Calculated properties

Calculations on GeSe$_{2}$ [P4$_{1}$2$_{1}$2] with PBEsol yield a minimum optical phonon frequency ω$_{min}$ at the Γ point (imaginary modes negative) of 35.78 cm^-1.
Calculations on WTaGeSi3 [Amm2] with WC yield an electronic density of states near the Fermi level (within about 0.2 eV) of 0.247 states/eV per atom.
Calculations on ordered Ba$_{0.5}$Sr$_{0.5}$Te [P4/mmm] with PBEsol yield a theoretical band gap E$_{g}$ of 1.5 eV.
With PBEsol, we obtain for Zn$_{2}$CdCu$_{3}$Te$_{6}$ [P3m1] a theoretical band gap E$_{g}$ of 0.0 eV.
Calculations on Tl$_{2}$VF$_{4}$ [I4/mmm] with HSE06 yield an E$_{form}$ of -2.4 eV/atom.
Calculations on TaLiF$_{6}$ [Fm$\bar{3}$m] with r2SCAN yield an atomic volume of 15 A^3/atom.
Calculations on NiCrBaAs$_{2}$ [I$\bar{4}$m2] (P = 4 GPa) with vdW-DF-cx yield a net spin moment of 0.4 Bohr magnetons per atom.
Calculations on Ti2RhPtGe2 [P-6m2] with PBEsol yield an atomic volume of 15 A^3/atom.
Experiment gives AlCuS2 (I-42d) a highest zone-centre phonon of 446 cm⁻¹ (single crystal, 300 K, Raman scattering). With PBEsol, we obtain for chalcopyrite AlCuS$_{2}$ [I$\bar{4}$2d] (remark: without LO-TO splitting) a top zone-centre optical mode of 436 cm^-1.
With LDA, we obtain for Ti2ZrS4Se2 [P3m1] an E$_{form}$ of -1.4 eV/atom.
Calculations on Al$_{7}$P$_{2}$As$_{3}$Sb$_{2}$ [R3m] with PET-MAD-S 1.6 (machine-learned potential) yield a minimum optical phonon frequency ω$_{min}$ at the Γ point (imaginary modes negative) of 37.09 cm^-1.
Calculations on CdLiNaO$_{2}$ [C2/m] (biaxially strained by +1.5% in the (001) plane) with HSEsol yield a theoretical lowest direct band-gap energy E$_{dir}$ of 2.414 eV, an energy relative to the unstrained structure of 2.382 meV per atom and a mean in-plane stress σ$_{∥}$ (positive = tensile) of 1.985 GPa.
Calculations on RbCdCl3 [P63/mmc] (-0.75% biaxial strain in the (10-10) plane) with r2SCAN (remark: without LO-TO splitting) yield a top zone-centre optical mode of 263 cm^-1.
With HSE06, we obtain for GaZnPt$_{2}$Sr [I$\bar{4}$m2] (remark: doubtful: it includes the strain energy of another functional's geometry) an E$_{form}$ of -0.8 eV/atom.
Calculations on CuCo$_{3}$Pr$_{2}$B$_{4}$ [C222] with PBEsol (remark: doubtful: the cell and its end members may not have kept one structure) yield a ΔE$_{mix}$ vs. I4/mmm PrCo$_{2}$B$_{2}$ and I4/mmm PrCu$_{2}$B$_{2}$ of 48.48 meV per atom.
With PBEsol, we obtain for KNaTl2I4 [P2/m] an E$_{form}$ of -1.1 eV/atom.
Calculations on AlSnMn [P4$_{2}$/mmc] with r2SCAN (remark: doubtful; without LO-TO splitting) yield a top zone-centre optical mode of 306 cm^-1.
Calculations on ordered CdS$_{0.25}$Se$_{0.25}$Te$_{0.5}$ [R3m] (biaxially strained by +1% in the (0001) plane) with r2SCAN yield a minimum optical phonon frequency ω$_{min}$ at the Γ point (imaginary modes negative) of 24.44 cm^-1.
Calculations on VNi [Pm$\bar{3}$m] (lattice fixed to that of MoV) with HSEsol yield a net spin moment of 1.5 Bohr magnetons per atom.
With PBEsol, we obtain for Al3B2P4Sb [R3m] an electronic density of states near the Fermi level (within about 0.2 eV) of 0.177 states/eV per atom.
Calculations on Cd$_{3}$Ni$_{2}$Zr [P6/mmm] with HSE06 yield an E$_{form}$ of 0.1 eV/atom.
With SevenNet-0 (machine-learned potential), we obtain for Ru$_{3}$Sb [P6$_{3}$/mmc] a Hill-averaged shear modulus G$_{H}$ of 31.38 GPa, an E$_{VRH}$ of 89.63 GPa, a C$_{11}$ of 269.6 GPa, a C$_{12}$ of 176.1 GPa, a C$_{13}$ of 180.5 GPa and a C$_{33}$ of 260.2 GPa.
With r2SCAN, we obtain for Al$_{3}$NiMn$_{2}$ [P4/mmm] (remark: doubtful) a minimum optical phonon frequency ω$_{min}$ at the Γ point (imaginary modes negative) of 141.5 cm^-1.
Calculations on Mg$_{3}$STe$_{2}$ [P$\bar{3}$m1] (biaxially strained by +1% in the (10$\bar{1}$0) plane) with PBEsol yield an atomic volume of 23 A^3/atom.
With r2SCAN, we obtain for Al$_{2}$AgAu$_{2}$La [P$\bar{3}$m1] (lattice fixed to that of SrAu$_{2}$AgAl$_{2}$) a ρ$_{ph}$(300 K) in the ab plane of 16.41 μΩ·cm, an e-ph resistivity at 300 K (I ∥ c) of 68.58 μΩ·cm, an electron-phonon coupling constant λ of 0.519 and an average distance an electron travels between collisions at 300 K of 7.000 nm.
Calculations on Y$_{3}$As$_{2}$Bi [P$\bar{3}$m1] with rev-vdW-DF2 yield an E$_{form}$ of -1.4 eV/atom.
With PBEsol, we obtain for Ag2CuSiSSe3 [Cm] (on the lattice of Ag2CdSiSSe3) (remark: without LO-TO splitting) a top zone-centre optical mode of 405 cm^-1.
With PET-OMat-S (machine-learned potential), we obtain for RhV$_{2}$ [Fd$\bar{3}$m] a longitudinal sound velocity v$_{l}$ (polycrystalline) of 6.191 km/s, a polycrystalline transverse sound velocity of 3.390 km/s and an elastic-constant Debye temperature T$_{D}$ of 472.6 K.
With r2SCAN, we obtain for ordered KNa$_{0.5}$Li$_{0.5}$Te$_{0.25}$Se$_{0.75}$ [Fmm2] a mean clamped-ion dielectric constant of 3.702 and a direction-averaged n(0) of 1.924.
Calculations on ordered Cs0.5RbK0.5S [P-4m2, tetragonal] with mTASK yield a theoretical band gap E$_{g}$ of 5.8 eV.
Measurements on Mo2N (I41/amd) find a volume of 11.76 Å³/atom (diffraction). With mBEEF, we obtain for Mo$_{2}$N [Pmmn] an atomic volume of 12 A^3/atom.
Calculations on ZrAuInCl$_{6}$ [P3m1] with HSE06 (remark: doubtful: it includes the strain energy of another functional's geometry) yield a ΔE$_{mix}$ vs. P$\bar{3}$m1 In$_{2}$ZrCl$_{6}$ and P$\bar{3}$m1 Au$_{2}$ZrCl$_{6}$ of -3.131 meV per atom.